Calculated properties

r2SCAN+D3(BJ) predicts that RbPaF6 (Cmme) (at 7.5 GPa) has a volume of 14.7 Å³ per atom. As measured, RbPaF6 (Cmme) at ambient pressure has a volume of 17.73 Å³/atom (diffraction).
r2SCAN gives tetragonal F₆MgSn (P4/mmm) (ordered, space group P4/mmm, 33% unlike pairs) an energy relative to the Fm-3m order of 282.4 meV/atom.
MVS gives orthorhombic ClCr₂ISe₂ (Pmm2) ((001) plane strained biaxially by +2%) a largest spin moment on one atom of 3.285 μB.
r2SCAN predicts that monoclinic CuSnTe₃Tl (P2₁/m) has a formation energy of -0.17 eV per atom.